MgHf<sub>5</sub>V<sub>4</sub>F<sub>30</sub> (R-3) was studied in r2SCAN+U (remark: the magnetic order is undecided), where its net magnetization equals 0.00 μB per atom.
Within DFT-r2SCAN, ordered W<sub>0.5</sub>Mo<sub>0.5</sub>O<sub>3</sub> (P2<sub>1</sub>/c) is found to have a formation energy per atom of -2.19 eV/atom.
HgCr2Se3S (Imm2) was studied in DFT-r2SCAN, where its theoretical density equals 6.23 g cm⁻³, its energy above the convex hull of competing phases equals 9 meV/atom and its cohesive energy E<sub>c</sub> equals 3.30 eV/atom.
LiSi<sub>2</sub>BO<sub>6</sub> (P1) was studied in DFT-PBEsol, where its atomic volume equals 10.7 Å³/atom. When LiSi2BO6 (P21) is measured, the volume is 11.12 Å³/atom (diffraction).
YPdGa2 (Cmcm) was studied in DFT-r2SCAN, where its theoretical density equals 7.58 g cm⁻³, its energy above the convex hull of competing phases equals -22 meV/atom, its cohesive energy E<sub>c</sub> equals 4.33 eV/atom and its density of states at the Fermi level equals 0.38 per eV per atom.
MgSc<sub>2</sub>O<sub>4</sub> (Fd-3m) was studied in DFT-PBE, where its formation energy per atom equals -3.27 eV/atom.
Within DFT-r2SCAN, Sc2Pb (P4/nmm) (remark: the magnetic order is undecided) is found to have a net magnetization of 0.03 μB per atom.
Within DFT-r2SCAN, Ni<sub>2</sub>In<sub>5</sub>Sn (P-4m2) is found to have a theoretical density of 7.78 g cm⁻³, an energy above the convex hull of competing phases of 18 meV/atom, a cohesive energy E<sub>c</sub> of 3.21 eV/atom and a density of states at the Fermi level of 0.41 per eV per atom.
CsBaLuI<sub>6</sub> (R3) was studied in DFT-PBE, where its formation energy per atom equals -1.52 eV/atom.
IrTeI (P3m1) was studied in r2SCAN+D4, where its theoretical density equals 8.76 g cm⁻³ and its energy above the convex hull of competing phases equals 57 meV/atom.
Within DFT-r2SCAN, CuAc<sub>2</sub>O<sub>4</sub> (I4/mmm) is found to have a site magnetic moment (max.) of 0.47 Bohr magnetons, a μ<sub>0M</sub> of 0.00 T and an E(lowest non-FM order) − E(FM) of -37 meV per magnetic atom.
Zn<sub>3</sub>InGaO<sub>6</sub> (R3m) was studied in DFT-r2SCAN, where its formation energy per atom equals -1.79 eV/atom.